Simulation summary

Compound, Space group, Case, Theory, Remark, Result, experimental value
indium aluminum oxide InAlO3, R3c, (10-10)-plane biaxial strain: +0.5%, GW (G0W0 from PBEsol), -, calculated VBM–CBM gap 3.81 eV, -
hexagonal LaCl3, P63/m, (0001)-plane biaxial strain: +1.2%, GGA-PBE, without LO-TO splitting, highest-frequency Γ mode without LO–TO splitting 237 1/cm, unstrained LaCl3 (P63/m): highest zone-centre phonon 217 cm⁻¹ (Raman scattering)